Ba3Mg4Cd2As6 in P31m was studied in r2SCAN meta-GGA, where its E_form equals -1.04 eV/atom.
Within r²SCAN+rVV10, Li2PtAu in I4/mmm is found to have an E_form of -0.52 eV/atom.
Within DFT (PBE), CdBr2Cl4 in P2/m is found to have a theoretical density of 2.97 g/cm3, an energy relative to competing phases of 62 meV atom⁻¹ and a cohesive energy of the solid of 1.79 eV/atom.
Within r²SCAN+rVV10, Pb2V2O7 in P-1 is found to have a volume of 13.6 Å³/atom. When Pb2V2O7 (P21/c) is measured, the volume is 14.87 Å³/atom (diffraction).
Within DFT (PBE), CsAu2Bi2 in I4/mmm (wavelength: 1550, thickness: 10) is found to have a CIE 1976 a,b chroma of 12, a solar-weighted absorptance of a planar surface of 47 %, a daylight transmittance at a film thickness of 10 nm of 41 %, a width of the photon-energy range with indefinite permittivity of 0.00 eV and a reflectance contrast between polarisations at 1550 nm of 20 points.
Ca4Cu2P3I in P-3m1 was studied in r2SCAN meta-GGA, where its E_form equals -1.17 eV/atom.
Within r²SCAN+rVV10, Tl2SrSe2 in R-3m is found to have a largest principal effective mass of holes of 0.46 m₀, a vertical energy spacing from the valence band edge to the next band below of 1.34 eV, a minimum interband spacing to the next-higher band over near-edge electron states of 0.14 eV, a minimum splitting between the top two valence bands near the VBM of 1.26 eV, an abs(Ec↑ − Ec↓) of 0.00 eV and an energy separation between the VBM and the opposite-spin valence band edge of 0.00 eV.
Within HSE06, of the electrons alone, at long wavelengths, ThTi2O6 in P-31m is found to have a refractive index anisotropy (Δn) of 0.134 and a real part of the refractive index of 2.170.
Within r²SCAN, from the Fermi surface, Pd5Al3 in Pbam is found to have a mean free-carrier plasma frequency ωpl of 3.84 eV.
RbScTe2 in R-3m was studied in r2SCAN meta-GGA, where its high-frequency dielectric constant equals 6.88, its min. optical phonon freq. equals 68 cm⁻¹, its highest phonon frequency at Γ with the non-analytical term correction equals 244 cm⁻¹, its largest principal refractive index equals 2.79 and its max. principal BEC of Sc equals 4.52 e.
Within r2SCAN meta-GGA, diopside (CaMgSi2O6) in C2/c is found to have a theoretical density of 3.27 g/cm3, an energy relative to competing phases of -16 meV atom⁻¹ and a cohesive energy of the solid of 6.21 eV/atom. In experiments on it, the density is 3.277 g/cm³ (diopside, single crystal, 298 K, X-ray density).
BaTi2Se4 in P2/m was studied in DFT (PBEsol), where its E_form equals -1.38 eV/atom.
AgScS2 in P-3m1 was studied in G0W0 with spin-orbit coupling, where its calculated energy band gap equals 2.09 eV.
Within DFT (PBEsol), Li5OBr3 in Immm is found to have a theoretical density of 3.33 g/cm3.
PbAlO(BO3) in Pnma was studied in r2SCAN meta-GGA, where its net magnetization equals 0.00 Bohr magnetons per atom.
NaInSeS in R3m was studied in a calculation of effective masses (r²SCAN on HSE06's structure, without spin-orbit coupling), where its average effective mass of holes equals 1.65 m₀, its electron density-of-states effective mass equals 0.88 m₀, its m*e along the lightest axis equals 0.35 m₀, its m*e along the heaviest axis equals 0.59 m₀, its CB to CB+1 separation ΔE at the CBM k-point equals 2.67 eV and its hole density-of-states effective mass equals 6.09 m₀.
Within r2SCAN meta-GGA, BaNb6O16 in Amm2 is found to have a volume of 13.2 Å³/atom.
RaBaPt2 in Amm2 was studied in r2SCAN meta-GGA, where its volume equals 30.6 Å³/atom.
Within PBEsol, quasi-harmonic to first order, TiMoP in P-62m is found to have an average linear thermal expansion coefficient from 300 to 1000 K calculated with PBEsol of 7.8 ×10⁻⁶ K⁻¹, an average linear thermal expansion coefficient at room temperature (PBEsol) of 7.0 ×10⁻⁶ K⁻¹ and a PBEsol Grüneisen parameter γ at room temperature of 1.78.
HgCdV4O12 in P-1 was studied in r2SCAN meta-GGA, where its calculated energy band gap equals 2.15 eV.
As2Te2S in R-3m was studied in r²SCAN+D4, where its frequency of the lowest Γ-point optical mode equals 47 cm⁻¹ and its highest phonon frequency at Γ with the non-analytical term correction equals 256 cm⁻¹.
Within r²SCAN+rVV10, RbMg4PbBi2 in P4/mmm is found to have a net magnetization of 0.00 Bohr magnetons per atom.
Within DFT (PBE), TiCrRh2 in Fm-3m is found to have a theoretical density of 8.72 g/cm3, an energy relative to competing phases of 170 meV atom⁻¹, a cohesive energy of the solid of 5.59 eV/atom and a D(EF) of 0.82 per eV per atom.
CuInHfS3 in Cmcm was studied in DFT (PBE), where its E_form equals -0.95 eV/atom.
Within r2SCAN meta-GGA, Li2Be2O3 in C2/m is found to have an E_form of -2.52 eV/atom.
Cs2ZnSiTe4 in I-42m was studied in HSE06 hybrid DFT, where its calculated energy band gap equals 1.90 eV.
Within r²SCAN+rVV10, K4HgAs2 in R-3m is found to have a frequency of the lowest Γ-point optical mode of 37 cm⁻¹ and a highest phonon frequency at Γ with the non-analytical term correction of 251 cm⁻¹.
Within r2SCAN meta-GGA, rock-salt TlCl in Fm-3m is found to have an ε_elec from r2SCAN of 4.20. In experiments on TlCl (Pm-3m), the electronic permittivity is 5.1 (square of refractive index).
Within r2SCAN meta-GGA, CsLiWO4 in P63 (no spin) is found to have a theoretical density of 4.72 g/cm3 and a cohesive energy of the solid of 5.50 eV/atom.
LiCN in Pnma was studied in r2SCAN meta-GGA, where its static εr equals 3.2.
Within r²SCAN+rVV10 with independent particles and HSE06's gap, at 589 nm, Cd2(BF4)As in P212121 is found to have a Δn at 589 nm (for hν < direct Eg) of 0.176 and an index of refraction at λ = 589 nm (if hν is below the direct bandgap) of 2.15.
Be2Re2N3 in P-3m1 was studied in r2SCAN meta-GGA, where its net magnetization equals 0.00 Bohr magnetons per atom.